Within evGW0, Na4BaP2 (space group R-3m, rhombohedral) is found to have a calculated band gap of 2.1 eV. Measurements on CsAuI3 (I4/mmm) find a volume of 41.49 Å³/atom (297 K, diffraction). mixed-valence perovskite CsAuI3 was studied in r²SCAN, where its volume per atom equals 43 Å^3/atom. LiUNbO6 (space group P21/c, monoclinic) was studied in r²SCAN, where its bulk modulus equals 105 GPa. cubic ScH3 was studied in r²SCAN, where its E_f equals -0.5 eV per atom.